Simulation summary

- wurtzite zinc sulphide: HISS m_h* (harmonic average over directions) 0.498 m_0, Hill shear modulus 37.28 GPa, Young's modulus E in the Hill approximation 97.05 GPa, elastic stiffness constant C11 134.0 GPa, elastic stiffness constant C12 60.75 GPa, elastic stiffness constant C13 46.80 GPa [experiment: hole mass = 0.49 m_e (in the basal plane, top), shear modulus = 33.3 GPa (single crystal), Young's modulus = 87.3 GPa (single crystal), C11 = 131.2 GPa, C12 = 66.3 GPa, C13 = 45 GPa (wurtzite (2H), single crystal, 298 K)]
- AgCsCuRbTe2 (P3m1), superlattice period 1 + 1: LDA (VWN) (remark: doubtful: the gap is so narrow that the bands may be inverted) m_h* (harmonic average over directions) 0.092 m_0